DFT results

NaLaFeTaO6 (space group F-43m, no. 216) by r²SCAN → theoretical energy gap 0.79 eV
ZrH4 (space group Cmcm, no. 63) by RPBE → theoretical energy gap 1.47 eV
CaZrO2Se (space group P4/mmm, no. 123) by PBEsol → theoretical energy gap 1.82 eV
Ba2PbHf3O9 (space group P4/mmm, no. 123) by HSE06@PBE → theoretical energy gap 4.79 eV
YAl5N6 (space group P3m1, no. 156), (11-20) biaxial strain, ε = +3% by HSE06@PBE → theoretical energy gap 3.59 eV
Al4B3P7 (space group Cm), +1% biaxial strain in the (001) plane by HSE06@PBE → theoretical energy gap 1.65 eV
PbSnCl6 (space group Pmma, no. 51) by r²SCAN → theoretical energy gap 0.00 eV
SiSSe (space group P1, no. 1) by HSE06@PBE → theoretical energy gap 3.50 eV
TiO2 (space group P42/nmc, no. 137) by PBE0 → theoretical energy gap 4.74 eV [measured: TiO2 (I41/amd): band gap 3.4 eV]
In2SbAs (space group P-4m2, no. 115), at p = 4 GPa by TPSS → theoretical energy gap 0.00 eV [measured: InAs0.50Sb0.50 (alloy, zinc blende, F-43m): band gap 0.11 eV (film, 5 K, magneto-infrared transmission)]
InGaAl8Sb10 (space group Cm) by HSE06@PBE → theoretical energy gap 1.36 eV
Cr2Fe2C (space group P4/mmm, no. 123), uniaxially strained by +2% along [001] by LDA (remark: doubtful) → theoretical energy gap 0.00 eV
Li2AgPb (space group F-43m, no. 216) by SCAN → theoretical energy gap 0.00 eV
Ge2As2Te5 (space group P-3m1, no. 164), at p = 1 GPa by r²SCAN → theoretical energy gap 0.17 eV
HfSn2SiO8 (space group Pmmm, no. 47), (001) biaxial strain, ε = -2% by PBE → theoretical energy gap 1.85 eV
orthorhombic MgSiN2, (010) biaxial strain, ε = +1% by PBEsol → theoretical energy gap 3.96 eV [measured: unstrained MgSiN2 (Pna21): band gap 5.6 eV (X-ray emission and absorption)]
YCr2B6 (space group Immm, no. 71) by LDA → theoretical energy gap 0.00 eV
CdMg4O5 (space group Cm, no. 8) by HSE06@PBE → theoretical energy gap 3.39 eV
GeSb2Se4 (space group R3m, no. 160) by rev-vdW-DF2 → theoretical energy gap 0.23 eV
Si by r²SCAN → theoretical energy gap 0.78 eV [measured: band gap 1.17 eV (indirect)]
Au2FI (space group Amm2) by PBEsol+D3(BJ) → theoretical energy gap 0.00 eV
NbMoS3Se (space group P3m1, no. 156), uniaxial ε_[1-100] = +1%, ε⊥ = 0 by GFN1-xTB (tight binding) → theoretical energy gap 0.00 eV
HfSe (space group P-6m2, no. 187), same cell size and shape as HfS by PBEsol → theoretical energy gap 0.00 eV
Mg2Zn2SSe3 (space group Pm, no. 6) by PBEsol → theoretical energy gap 1.75 eV